DFT results

formula; symmetry; case; method; remark; result; experiment
In2Te3; Cm, monoclinic; -; SevenNet-0+D3(BJ) (machine-learned potential); -; average volume per atom 34.9 Å³/atom; In2Te3 (F-43m): volume 35.18 Å³/atom (diffraction)
(100) Zn5S2Se2Te surface; I-4m2, tetragonal; 4.0 Å slab; GGA-PBE; -; VBM depth below vacuum 5.21 eV; -
BaCu2As2; I4/mmm; -; r²SCAN+D3(BJ); -; average volume per atom 20.2 Å³/atom; -
NbTi2CAs2; P3m1, trigonal; Bi_Ti center (6-fold site), 1 out of 8; SevenNet-0 (machine-learned potential); -; energy of substitution 3.43 eV; -
Al5GaN6; Cm, monoclinic; H_i^0 center, pure-element reservoirs, 36-atom supercell; DFT-LDA; doubtful: it includes the strain energy of another functional's geometry; ΔE_f 2.87 eV; -
TlSbPBr; R3m, rhombohedral; V_Sb^0 center, 28 atoms/cell; GGA-PBE; -; average DOS within approximately ±0.4 eV of the Fermi level 0.240 states/eV per atom; -
(110) MgO surface; Fm-3m, cubic; 16.5 Å slab; PBE+D3(BJ); doubtful: it includes the strain energy of another functional's geometry; specific surface energy 2.67 J/m2; MgO (Fm-3m): mean surface energy 1 J/m² (298 K, in vacuum)
CoNi2Al3; P4/mmm; (110) surface, 8.0 Å film; DFT-LDA; doubtful: it includes the strain energy of another functional's geometry; specific surface energy 2.18 J/m2; -